{"formula": "V2Fe", "sg": "P-3m1, #164", "case": "lattice fixed to that of V2Ru", "xc": "DFT (LDA)", "density of states N(E) averaged over approximately EF ± 0.2 eV [states/eV per atom]": 0.777}
{"formula": "K2MoOF5", "sg": "I4mm, #107", "xc": "WC", "net magnetic moment μ [μB per atom]": 0.11}
{"formula": "Hf2FeCoAl8", "sg": "I4/mmm, #139", "xc": "WC", "density of states N(E) averaged over approximately EF ± 0.4 eV [states/eV per atom]": 0.386, "spin polarization near the Fermi level [%]": 7.46, "largest local spin magnetic moment μ_spin [μ_B]": 0.899}
{"formula": "K4Na2PBi", "sg": "P-6m2, #187", "xc": "DFT (r2SCAN)", "CBM effective mass [m_0]": 0.12}
{"formula": "Rb2PdH6", "sg": "Fm-3m, #225", "xc": "DFT (LDA)", "bulk modulus B0 [GPa]": 19}
{"formula": "Na2SrGeCl6", "sg": "R3, #146", "xc": "DFT (r2SCAN)", "calculated density [g cm⁻³]": 2.579, "mean nearest-neighbour (NN) spacing [Å]": 2.717, "cell parameter a [Å]": 7.056, "cell length c [Å]": 18.77, "mean Na-site bond distance (CN = 6) [Å]": 2.810}
{"formula": "SrTiO3", "sg": "P21/m", "case": "-1.5% uniaxial strain along [001]", "xc": "DFT (r2SCAN)", "cell parameter a [Å]": 5.821, "cell parameter along the b axis [Å]": 3.885, "cell length c [Å]": 7.719, "calculated density [g cm⁻³]": 3.759, "mean nearest-neighbour (NN) spacing [Å]": 1.946, "minimum distance from Ti to its nearest neighbors [Å]": 1.755, "experimental value": "unstrained SrTiO3 (Pm-3m): density = 5.13 g/cm³ (synthetic)"}
{"formula": "RbKCd2As2", "sg": "C2/m, #12", "xc": "hybrid DFT (HSE06)", "average volume per atom [A^3/atom]": 31.6}
{"formula": "Sc2Ru3Sn", "sg": "Cmmm", "xc": "PET-MAD-S 1.6 (machine-learned potential)", "remark": "without LO-TO splitting", "highest phonon wavenumber at q = 0 (without LO–TO splitting) [cm^-1]": 268}
{"formula": "RbH2I", "sg": "Pmmn, #59", "xc": "r2SCAN+D3(BJ)", "CBM effective mass [m_0]": 1.04}
{"formula": "Al3BP3As", "sg": "Pmm2", "xc": "DFT (LDA)", "calculated Eg [eV]": 0.58}
{"formula": "ε-Cu3Sn", "sg": "Pmmn", "xc": "hybrid DFT (HSE06)", "calculated Eg [eV]": 0.00, "experimental value": "Cu3Sn (Cmcm): band gap = 0 eV (metallic, no gap)"}